First-principles data

1. Y₂ScNa₃O₆ (C2/m), in the Y₂ScCu₃O₆ lattice: HSE calculated smallest valence-to-conduction band gap at the same k-point 3.652 eV
2. tetragonal Zr$_{2}$Pt$_{2}$GaBi (I$\bar{4}$2d): HISS calculated smallest valence-to-conduction band gap at the same k-point 1.274 eV
3. trigonal GaBNP (P3m1), -3% biaxial strain in the (10-10) plane: HSE calculated smallest valence-to-conduction band gap at the same k-point 1.449 eV
4. rhombohedral LuInSe$_{2}$ (R3m): HSE calculated smallest valence-to-conduction band gap at the same k-point 2.192 eV
5. SeO2 (P42/mbc), +2.25% shear strain between [110] and [001]: HISS calculated smallest valence-to-conduction band gap at the same k-point 6.119 eV
6. MgLuNO (Pmc21), on the lattice of MgLaNO: r2SCAN+D3(BJ)-ATM calculated smallest valence-to-conduction band gap at the same k-point 2.154 eV
7. monoclinic Be$_{2}$Hg$_{4}$TeSe$_{5}$ (Cm), -4.5% biaxial strain in the (001) plane, other dimensions held: r²SCAN calculated smallest valence-to-conduction band gap at the same k-point 0.646 eV
8. rhombohedral NaBiSeTe (R3m): HSEsol calculated smallest valence-to-conduction band gap at the same k-point 1.978 eV
9. SrTaNO2 (Ima2): MS2 calculated smallest valence-to-conduction band gap at the same k-point 1.103 eV [expt.: SrTaNO2 (perovskite, I4/mcm): band gap 2.2 eV]
10. rhombohedral Sr$_{3}$Bi$_{2}$Se$_{6}$ (R$\bar{3}$m), -0.5% uniaxial strain along [1-100]: HSE06+D3(BJ) calculated smallest valence-to-conduction band gap at the same k-point 1.295 eV
11. In3Al2As5 (R3m), on the lattice of In3Al2P5: DD-r2SCANH calculated smallest valence-to-conduction band gap at the same k-point 1.791 eV
12. orthorhombic ScTaO$_{4}$ (Cmmm): HISS calculated smallest valence-to-conduction band gap at the same k-point 5.098 eV, orientationally averaged effective hole mass (harmonic average) 1.830 m0, Hill-averaged shear modulus G$_{H}$ 110.5 GPa, aggregate Young's modulus Y (VRH) 283.9 GPa, ν$_{H}$ 0.285, v$_{L}$ (polycrystal) 7.327 km s⁻¹
13. rhombohedral Li$_{4}$BaP$_{2}$ (R$\bar{3}$m), on the lattice of Li4BaAs2: GGA-PBEsol calculated smallest valence-to-conduction band gap at the same k-point 1.333 eV
14. tetragonal Ag$_{2}$CdGeS$_{4}$ (I$\bar{4}$2m), -2% uniaxial strain along [100]: HSE calculated smallest valence-to-conduction band gap at the same k-point 1.651 eV, elastic strain energy 0.905 meV atom⁻¹, σ (uniaxial, tension positive) -0.611 GPa [expt.: unstrained Ag2CdGeS4 (Pna21): band gap 2.32 eV (UV/vis/NIR diffuse reflectance)]
15. zinc-blende BeSe (F-43m): MVS calculated smallest valence-to-conduction band gap at the same k-point 6.003 eV [expt.: smallest direct gap 5.5 eV (zincblende, direct gap at zone centre)]
16. rhombohedral Pb$_{5}$Se$_{4}$Te (R$\bar{3}$m), -1% biaxial strain in the (0001) plane: r²SCAN calculated smallest valence-to-conduction band gap at the same k-point 0.717 eV